We ran GGA-PBE on perovskite-type GdRh₃B and found that its net spin moment is 0.00 Bohr magnetons per atom. Experiment gives it a saturation moment per atom of 1.374 μB (cubic perovskite, ceramic, 2 K, isothermal magnetisation).
When CaLaCo4Zn6 (Cmmm) is calculated with r2SCAN meta-GGA, the net spin moment is 0.00 Bohr magnetons per atom.
When Tl₃W₂Br₉ (P-3m1) is calculated with r²SCAN+rVV10, the net spin moment is 0.00 Bohr magnetons per atom.
When RbHgSb (P-6m2) is calculated with HSEsol, the net spin moment is 0.00 Bohr magnetons per atom.
We ran r²SCAN+rVV10 on K₂LiCrI₆ (P-3m1) and found that its net spin moment is 0.00 Bohr magnetons per atom.
When La5Pt2Pb (I4/mcm) is calculated with GGA-PBE, the net spin moment is 0.00 Bohr magnetons per atom.
We ran r2SCAN meta-GGA on GdNb₅Os₄ (P4/m) and found that its net spin moment is 0.70 Bohr magnetons per atom.
We ran r2SCAN meta-GGA on Ba3Sn5 (Cmcm) and found that its net spin moment is 0.00 Bohr magnetons per atom.
When GaCrVF₆ (R3) is calculated with r²SCAN+U, the net spin moment is 0.00 Bohr magnetons per atom.
We ran HSE06 hybrid DFT on BaCuScS₃ (Cmcm) and found that its net spin moment is 0.00 Bohr magnetons per atom.
When CaTa2O6 (C2/c) is calculated with GGA-PBE, the net spin moment is 0.00 Bohr magnetons per atom.
We ran r2SCAN meta-GGA on MnCrSe₂Br (Pnma) and found that its net spin moment is 1.60 Bohr magnetons per atom.
We ran r2SCAN meta-GGA on calomel (HgCl) and found that its net spin moment is 0.00 Bohr magnetons per atom.
We ran r2SCAN meta-GGA on TeO₂ (P6₂) and found that its net spin moment is 0.00 Bohr magnetons per atom.
When ZnAl2SnN4 (I-4) is calculated with r²SCANh, the net spin moment is 0.00 Bohr magnetons per atom.
When InTaS₃I (Pc) is calculated with r²SCAN+rVV10 (remark: the magnetic order is undecided), the net spin moment is 0.11 Bohr magnetons per atom.
We ran r2SCAN meta-GGA on RbLi₂Bi (Fm-3m) and found that its net spin moment is 0.00 Bohr magnetons per atom.
We ran r²SCAN+rVV10 on Sr3BN3 (P4/mmm) and found that its net spin moment is 0.00 Bohr magnetons per atom.
We ran r2SCAN meta-GGA on Na₂PtTe₂ (Cmc2₁) and found that its net spin moment is 0.00 Bohr magnetons per atom.
When Rb₂AuAlAs₂ (P4₂/m) is calculated with r2SCAN meta-GGA, the net spin moment is 0.00 Bohr magnetons per atom.
We ran HSEsol on ordered Ba₀.₅Sr₀.₅S (R-3m) and found that its net spin moment is 0.00 Bohr magnetons per atom.
When La₂Rh₂Pb (P4/mbm) is calculated with r2SCAN meta-GGA, the net spin moment is 0.00 Bohr magnetons per atom.
We ran GGA-PBE on CePt2Al2 (P4/nmm) and found that its net spin moment is 0.00 Bohr magnetons per atom.
We ran GGA-PBE on V₅Fe₂B₁₂ (Immm) and found that its net spin moment is 0.10 Bohr magnetons per atom.
When Tl₃VO₄ (P4₁) is calculated with r2SCAN meta-GGA, the net spin moment is 0.00 Bohr magnetons per atom.
We ran r²SCAN+U on Li₂NiIO₆ (P1) (remark: the magnetic order is undecided) and found that its net spin moment is 0.10 Bohr magnetons per atom.
We ran r²SCANh on La₃AlO₆ (Cmc2₁) and found that its net spin moment is 0.00 Bohr magnetons per atom.
We ran r2SCAN meta-GGA on Cs₂HfF₆ (P-3m1) and found that its net spin moment is 0.00 Bohr magnetons per atom.
When K2CoCl6 (Fm-3m) is calculated with GGA-PBE, the net spin moment is 0.11 Bohr magnetons per atom.
We ran r²SCAN+rVV10 on InBr (Fm-3m) and found that its net spin moment is 0.00 Bohr magnetons per atom.
When MnFe3N4 (P-43m) is calculated with r2SCAN meta-GGA, the net spin moment is 0.10 Bohr magnetons per atom.
When TiTcO₄ (P2₁/c) is calculated with r²SCAN+U, the net spin moment is 0.00 Bohr magnetons per atom.